Simulation summary

- NaBH3 [P-1]: r2SCAN+D3(BJ) enthalpy of formation -0.38 eV atom⁻¹
- Sr4Zr4O11 [P1], neutral missing Sr atom (site 1 of 4), 38-atom cell: HSE calculated largest E_g near the Fermi energy 2.082 eV, calculated ε(lowest unoccupied) − ε(highest occupied) 1.086 eV, M_tot per cell 2 μ_B, largest atomic spin magnetic moment 0.048 μ_B
- YSc4Pd5 [P4/mmm]: BEEF-vdW (remark: doubtful: it includes the strain energy of another functional's geometry) enthalpy of formation -0.85 eV atom⁻¹
- Y2CN2O2 [P63/mmc], Al dopant on a C site, 1 in 6: optB88-vdW (remark: doubtful) M_tot per cell 0.394 μ_B, largest atomic spin magnetic moment 0.083 μ_B
- ε-GaSe: LDA calculated largest E_g near the Fermi energy 0.724 eV, calculated ε(lowest unoccupied) − ε(highest occupied) 0.724 eV; vs measured: band gap 2.0 eV (300 K)
- Mo2CrRuN4 [P-3m1], (10-10) face, 9.7 Å film: r²SCAN density of states within about 0.2 eV of the Fermi energy 0.456 states/eV per atom, spin polarization near the Fermi level 9.71 %, largest atomic spin magnetic moment 2.389 μ_B
- IrCoRhAl4 [Amm2]: GGA-PBEsol density of states within about 0.4 eV of the Fermi energy 0.421 states/eV per atom
- KNaPuCl6 [Cm]: LDA+U largest atomic spin magnetic moment 4.335 μ_B
- Pd3Au3Cu2 [Immm]: PET-MAD-S 1.6 (machine-learned potential) atomic volume 15.1 Å³ per atom
- Hf4ZrCu [P4/mmm], (110) surface, 8.8 Å film: MACE-MPA-0 (machine-learned potential) surface energy σ 1.59 J/m^2
- Ge2ZrF8 [C2/m], two-dimensional crystal, 3 layers: vdW-DF2 hole eff. mass (directional harmonic avg.) 1.691 m_0
- Ba2SiO2S2 [P21/m]: GGA-PBEsol lowest optical phonon frequency at Γ (imaginary shown as negative) 53.08 cm^-1
- MoCrC [P3m1], (11-20) surface, 7.3 Å film: r²SCAN density of states within about 0.2 eV of the Fermi energy 0.808 states/eV per atom
- Pd2Te3, (10-10)-cut slab, about 11 Å thick, with S for the outermost Te: HSE calculated band gap 0.00 eV
- HfAu2Al [P63/mmc], (10-10) face, 7.6 Å film: r2SCAN+SOC (remark: doubtful: it includes the strain energy of another functional's geometry) surface energy σ 1.76 J/m^2
- TlSnBr3 [Cmcm]: DSH+SOC calculated largest E_g near the Fermi energy 2.768 eV, calculated ε(lowest unoccupied) − ε(highest occupied) 2.768 eV